Calculated properties

| formula | space group | case | theory | remark | result | expt. |
|---|---|---|---|---|---|---|
| scheelite WSrO4 | - | - | BLYP | the highest polar mode's | Γ-point TO mode frequency 767 1/cm | - |
| α-GaTe | - | - | HSEsol | - | volume per atom 30.2 Å³ per atom | volume 29.94 Å³/atom (diffraction) |
| BiSbTeSe2 | R3m, No. 160 | using the r2SCAN-rVV10 relaxed structure | r2SCAN | - | ε_∞ 21.1 | BiSbTeSe2 (alloy, R-3m): electronic permittivity 35 (in the basal plane, infrared reflectance and interference fringes) |
| α-Al2O3 | R-3c, No. 167 | - | HSEsol | - | lattice parameter a 4.729 angstrom; c 12.906 angstrom | a = 4.75, c = 12.96 Å (corundum) |
| Ni | Fm-3m | - | BEEF-vdW | - | lattice parameter a 3.546 angstrom | a = 3.524 Å (fcc) |
| gamma'-MoC | P63/mmc, No. 194 | - | BLYP | - | E_form 0.17 eV per atom | MoC (phase not stated): formation enthalpy -2 kcal/mol (298 K) |
| hcp Re | P63/mmc | - | PBEsol | - | C33 717 GPa; C44 173 GPa; C66 183 GPa | C33 683 GPa (hcp), C44 161 GPa (hcp), C66 171.4 GPa (hexagonal, single crystal, 298 K) |
| Fe2Mo3O8 | P63mc | - | PBEsol | - | E_form -1.69 eV per atom | - |
| chalcopyrite AlCuSe2 | - | geometry optimized with r2SCAN | HSE06 | - | calculated bandgap 2.23 eV | band gap 2.7 eV (chalcopyrite, 298 K) |
| B1 CaSe | - | - | PET-OMat, harmonic, on a structure that the potential relaxed and DFT didn't | without LO-TO splitting | highest phonon wavenumber at q = 0 (without LO–TO splitting) 169 1/cm | highest zone-centre phonon 168 cm⁻¹ (single crystal, infrared reflection) |
| ZnGd2BaO5 | Pnma, No. 62 | - | HSEsol | - | E_form -3.01 eV per atom | - |
| alpha-KHF2 | I4/mcm | - | PBEsol | - | volume per atom 13.4 Å³ per atom | volume 13.68 Å³/atom (diffraction) |
| bixbyite In2O3 | Ia-3 | - | r2SCAN0 | - | volume per atom 12.8 Å³ per atom | volume 12.94 Å³/atom (diffraction) |
| CsErZnTe3 | Cmcm | - | AM05 | - | volume per atom 35.7 Å³ per atom | volume 35.01 Å³/atom (153 K, diffraction) |
| monoclinic CuO | C2/c, No. 15 | - | HSEsol | - | volume per atom 10.4 Å³ per atom | volume 10.13 Å³/atom (diffraction) |
| Sn2SrSe4 | Fdd2, No. 43 | - | BEEF-vdW | it relaxed far from the starting structure | lattice parameter a 21.800 angstrom; lattice parameter b 21.619 angstrom; c 15.541 angstrom | a = 21.892, b = 21.893, c = 13.547 Å (293 K, diffraction, on the paper's own axes) |